Computed values

Task: estimate the PET-OMat-S (machine-learned potential) result for FeCdOS (R3m) (remark: doubtful: it relaxed to a cell whose proportions differ from the given one's by over 8%).
Answer: mean atomic volume 15.3 A^3/atom

Q: What does HSE06 give for lead(II) bromide (Cmce) (biaxial ε_∥ = -1%, (001) plane)?
A: The computed VBM–CBM gap is 3.25 eV.
As measured, unstrained PbBr2 (Pnma) has an optical gap of 3.93 eV (8 K, two-photon excitation spectroscopy).

Task: estimate the r²SCAN result for Mg2SSe (P3m1).
Answer: mean atomic volume 24.3 A^3/atom

Task: estimate the GGA-PBE result for VTi2CN2 (P-3m1) (remark: doubtful).
Answer: a-axis length 2.994 Å, lattice parameter c 7.324 Å, ρ_calc 5.453 g cm⁻³ and mean distance to the closest neighbouring atom 2.109 Å

Task: estimate the LDA result for WMoS6 (P4mm).
Answer: average DOS within approximately ±0.2 eV of the Fermi level 0.276 states/eV per atom

Q: What does GGA-PBE give for IrNi3Ge4 (P21/m)?
A: The ρ_calc is 9.511 g cm⁻³, the mean distance to the closest neighbouring atom is 2.388 Å, the a-axis length is 5.999 Å, the unit cell dimension b is 3.524 Å, the lattice parameter c is 10.88 Å and the β angle of the conventional unit cell is 90.01 degrees.

Q: What does GGA-PBE give for Mn2PAs (Pmc2_1)?
A: The magnetization M is 0.78 μB/atom.

Task: estimate the PBE+D3(BJ) result for tetragonal VPbO3 (↑↓↑↓ spin stacking of (001) planes).
Answer: mean atomic volume 13.7 A^3/atom
Measurements on VPbO3 (P4mm) find a volume of 13.49 Å³/atom (293 K, diffraction).

Q: What does GGA-PBEsol give for rock-salt SnSe (Fm-3m) (remark: doubtful)?
A: The elastic stiffness coefficient c11 is 148.8 GPa, the elastic stiffness coefficient c12 is 10.73 GPa, the Poisson's ratio from the Hill-averaged bulk and shear moduli is 0.256 and the longitudinal wave velocity of the polycrystalline aggregate is 4.014 km/s.
In the lab, SnSe (α, Pnma) shows a Poisson's ratio of 0.22 and a longitudinal speed of sound of 2717 m/s.

Q: What does MACE-MPA-0 (machine-learned potential) give for Cd2SSe (P4/mmm) (+1.6% uniaxial strain along [001], other dimensions held) (remark: without LO-TO splitting)?
A: The highest optical phonon frequency at Γ is 171 cm^-1.

Q: What does GGA-PBEsol give for Ag3Fe3Se4 (Cm)?
A: The mean atomic volume is 19.2 A^3/atom.

Q: What does r²SCAN give for CuNaRbBr4 (I-4m2)?
A: The maximum local spin moment is 0.495 μ_B.

Q: What does SevenNet-l3i5+D3(BJ) (machine-learned potential) give for Be2YN2Cl (P-6m2)?
A: The elastic stiffness coefficient c44 is 36.72 GPa, the Poisson's ratio from the Hill-averaged bulk and shear moduli is 0.333, the longitudinal wave velocity of the polycrystalline aggregate is 7.177 km/s, the transverse elastic wave velocity in the polycrystal is 3.591 km/s and the Debye temperature (elastic) is 529.9 K.

Task: estimate the MACE-MPA-0 (machine-learned potential) result for Nb3CO2 (P-3m1) (remark: without LO-TO splitting).
Answer: highest optical phonon frequency at Γ 498 cm^-1

Task: estimate the GGA-PBEsol result for nantokite (copper(I) chloride) (initial space group R3m) (remark: doubtful).
Answer: longitudinal wave velocity of the polycrystalline aggregate 4.130 km/s
In the lab, it shows a longitudinal speed of sound of 3.512 km/s (zincblende, Hill average from single-crystal stiffnesses, ultrasonic pulse).

Task: estimate the TPSS result for InGaLa2O6 (R-3).
Answer: electron effective mass 0.54 m0

Task: estimate the r²SCAN result for AlB2-type TaB2 (P6/mmm) (remark: without LO-TO splitting).
Answer: highest optical phonon frequency at Γ 801 cm^-1

Task: estimate the HSE06@PBE result for AlH3 (R-3c) (-1% uniaxial strain along [0001]).
Answer: computed VBM–CBM gap 3.31 eV
Experimentally, unstrained AlH3 (R-3c) has an optical gap of 3.72 eV (powder, UV-vis diffuse reflectance absorption edge).

Q: What does GGA-PBE give for SnTiBa2O6 (P4/mmm) (at the lattice parameters of Sr2TiSnO6)?
A: The isotropic shear modulus μ (Hill approximation) is 114.6 GPa, the Young's modulus (Voigt–Reuss–Hill average) is 287.2 GPa, the elastic stiffness coefficient c11 is 342.0 GPa, the elastic stiffness coefficient c12 is 117.4 GPa and the elastic stiffness coefficient c13 is 119.5 GPa.

Q: What does GFN1-xTB (tight binding) give for SnSi4C5 (P3m1) (biaxial ε_∥ = -3.6%, (0001) plane)?
A: The computed VBM–CBM gap is 1.68 eV.

Task: estimate the r²SCAN result for Ti3MoSi2C6 (C2) (-1% biaxial strain in the (001) plane).
Answer: average DOS within approximately ±0.4 eV of the Fermi level 0.423 states/eV per atom, E_strained − E_unstrained 1.637 meV/atom and mean in-plane stress σ_∥ (positive = tensile) -2.215 GPa

Task: estimate the GGA-PBE result for copper (biaxial ε_∥ = +2%, (001) plane).
Answer: mean atomic volume 12.2 A^3/atom
When unstrained Cu (Fm-3m) is measured, the volume is 11.81 Å³/atom (diffraction).

Task: estimate the r²SCAN result for Ni2PtCoSi4 (Pm).
Answer: ρ_calc 7.979 g cm⁻³, mean distance to the closest neighbouring atom 2.285 Å, a-axis length 5.182 Å, unit cell dimension b 3.390 Å, lattice parameter c 5.731 Å and β angle of the conventional unit cell 90.44 degrees

Task: estimate the GFN1-xTB (tight binding) result for MoW2S4Se2 (P3m1).
Answer: mean atomic volume 17.7 A^3/atom